How well do first-principles methods describe Th2Ta2O9 (C2221)?

Volume: calculated: r2SCAN 12.9 Å³/atom | expt.: 12.79 Å³/atom (diffraction)